First-principles data

Compound & Symmetry & Case & Method & Remark & Result & lab value \\
\hline
orthorhombic ordered YSc$_{0.5}$In$_{0.5}$N$_{2}$ & Pmmm, no. 47 & - & MACE-MPA-0+D3(BJ) (machine-learned potential) & - & ΔE$_{f}$ -1.38 eV/atom & - \\
tetragonal CaTaO$_{3}$ & P4/mbm, no. 127 & - & HSE06 & - & electronic DOS in a window of about ±0.4 eV centered on the Fermi energy 0.216 states/eV per atom; VRH shear modulus G 79.46 GPa; Young's modulus E in the Hill approximation 208.6 GPa; C$_{11}$ 245.9 GPa; C$_{12}$ 141.5 GPa; C$_{13}$ 119.4 GPa & - \\
orthorhombic V$_{2}$CN & Amm2, no. 38 & - & PBEsol & - & bulk modulus B$_{0}$ 288 GPa & - \\
tetragonal Sc$_{2}$ZnSi$_{2}$ & P4/mbm, no. 127 & - & r2SCAN & - & atomic volume 17.2 Å^3/atom & - \\
monoclinic NaPS$_{2}$ & C2/c, no. 15 & - & r2SCAN & - & atomic volume 21.7 Å^3/atom & - \\
CsRbYInO4 & P2/m & - & PBEsol & - & calculated electronic band gap 2.59 eV & - \\
chalcopyrite silver thiogallate & I$\bar{4}$2d, no. 122 & - & BEEF-vdW & - & atomic volume 22.6 Å^3/atom & volume = 21.30 Å³/atom (diffraction) \\
tetragonal Pt$_{4}$Cu & I4/m, no. 87 & - & HSE06 & without LO-TO splitting & highest phonon wavenumber at q = 0 (without LO–TO splitting) 187 cm^-1 & - \\
orthorhombic ordered YSc$_{0.5}$Ga$_{0.5}$N$_{2}$ & Pmmm, no. 47 & - & HSE06 & - & calculated density 5.697 g cm⁻³; average distance from each atom to its closest neighbor 2.321 angstrom; cell length a 3.313 angstrom; lattice parameter b 4.660 angstrom; length of lattice vector c 6.579 angstrom; average of the 6 shortest interatomic distances from the Ga site 2.326 angstrom & - \\
KNa3Te2 & P-4m2 & - & DSH & - & calculated minimum vertical band gap 3.597 eV & - \\
rhombohedral La$_{2}$RhAu & R3m, no. 160 & - & PBEsol & - & ρ$_{0λ}$ averaged over transport directions 28.08 10⁻¹⁶ Ω m²; ρλ figure of merit for basal-plane transport 27.42 10⁻¹⁶ Ω m²; c-axis resistivity–mean free path product 29.48 10⁻¹⁶ Ω m²; ν$_{VRH}$ 0.361; polycrystalline longitudinal elastic wave velocity v$_{l}$ 3.251 km/s; polycrystalline shear wave velocity 1.515 km/s & - \\
FeNiAl2 & P4/mmm & - & r2SCAN & - & atomic volume 11.6 Å^3/atom & - \\
SrCaMgTe3 & C2/c & - & PBEsol & - & lowest ω$_{opt}$(Γ) (< 0 if imaginary) -35.67 cm^-1; average high-frequency dielectric constant 7.302; n$_{∞}$ (orientational average) 2.702 & - \\
hexagonal LiCuS & P$\bar{6}$m2, no. 187 & - & WC & - & calculated electronic band gap 0.00 eV & LiCuS (phase not stated): optical gap = 2.5 eV (forbidden direct transition assumed, sputtered film, optical transmission and reflection) \\
cubic TiNb$_{2}$Ru & F$\bar{4}$3m, no. 216 & at 9 GPa & N12 & without LO-TO splitting & highest phonon wavenumber at q = 0 (without LO–TO splitting) 276 cm^-1 & - \\
tetragonal Fe$_{2}$CoPt$_{2}$Ni & P4mm, no. 99 & - & LDA & - & electronic DOS in a window of about ±0.2 eV centered on the Fermi energy 1.124 states/eV per atom; DOS spin polarization near E$_{F}$ -67.45 %; maximum site-projected spin moment 2.871 μ_B & - \\
tetragonal ZnHfSb & P4/nmm, no. 129 & - & PET-OMat-S (machine-learned potential) & - & C$_{44}$ 40.63 GPa; ν$_{VRH}$ 0.307; polycrystalline longitudinal elastic wave velocity v$_{l}$ 3.633 km/s; polycrystalline shear wave velocity 1.918 km/s; Debye temperature from elastic constants 229.7 K & - \\
Y3CuZrS7 & P63mc & - & PBEsol & without LO-TO splitting & highest phonon wavenumber at q = 0 (without LO–TO splitting) 389 cm^-1 & - \\
TiO2 & Pna21 & +2% uniaxial strain along [010] & PBEsol & without LO-TO splitting & highest phonon wavenumber at q = 0 (without LO–TO splitting) 994 cm^-1 & unstrained TiO2 (rutile, P42/mnm): highest zone-centre phonon = 826 cm⁻¹ (single crystal, B2g mode) \\
rhombohedral ordered In$_{0.25}$Al$_{0.75}$P$_{0.5}$As$_{0.5}$ & R3m, no. 160 & +2% biaxial strain in the (0001) plane & GFN1-xTB (tight binding) & - & strain energy E$_{s}$ 6.836 meV atom⁻¹; ⟨σ$_{∥}$⟩ (tension positive) 2.379 GPa & - \\
Hg2As3Br & C2/c & - & TASK & - & calculated minimum vertical band gap 1.937 eV & - \\
Ru7Pd & Im-3m & on the lattice of Fe7Pd & HSE06 & without LO-TO splitting & highest phonon wavenumber at q = 0 (without LO–TO splitting) 298 cm^-1 & - \\
tetragonal BeCdSi$_{2}$As$_{4}$ & I$\bar{4}$, no. 82 & - & PBEsol & - & atomic volume 21.2 Å^3/atom & - \\
monoclinic Zn$_{2}$VO$_{4}$ & C2/m, no. 12 & - & HSE06 & - & ΔE$_{f}$ -1.93 eV/atom & - \\
Nb2Mo4IrGa & Pm & - & TPSS & doubtful: it includes the strain energy of another functional's geometry & ΔE$_{f}$ -0.20 eV/atom & - \\
Cs2CoS2F & P-3m1 & +0.75% uniaxial strain along [0001] & SOGGA11 & - & atomic volume 25.1 Å^3/atom & - \\
monoclinic BiSbO$_{4}$ (bismuth antimonate) & Cm, no. 8 & - & HSE06 & - & calculated minimum vertical band gap 4.504 eV & - \\
Mg3Ru & P63/mmc & - & PBEsol & - & lowest ω$_{opt}$(Γ) (< 0 if imaginary) 76.59 cm^-1; phonon-limited basal-plane resistivity at room temperature 39.67 uOhm cm; e-ph resistivity at room temperature (I ∥ c) 20.99 uOhm cm; λ$_{ep}$ 0.411; electron MFP at room temperature 5.663 nm & - \\
cubic HfCuSn & F$\bar{4}$3m, no. 216 & - & LDA & - & atomic volume 18.5 Å^3/atom & - \\
orthorhombic Sr$_{2}$HfSe$_{4}$ & Pbam, no. 55 & - & PET-OMat-S (machine-learned potential) & - & VRH shear modulus G 22.14 GPa; Young's modulus E in the Hill approximation 56.70 GPa; ν$_{VRH}$ 0.280; polycrystalline longitudinal elastic wave velocity v$_{l}$ 3.626 km/s; polycrystalline shear wave velocity 2.003 km/s; Debye temperature from elastic constants 216.8 K & - \\
Mg2AgGaTe4 & I-42m & - & LDA & - & ΔE$_{f}$ -0.51 eV/atom & - \\
trigonal S (sulphur) & P3$_{2}$21, no. 154 & +1.2% shear strain between [1-100] and [11-20] & PET-OMat-S+D3(BJ) (machine-learned potential) & - & strain energy E$_{s}$ 0.057 meV atom⁻¹; σ$_{shear}$ 0.090 GPa & - \\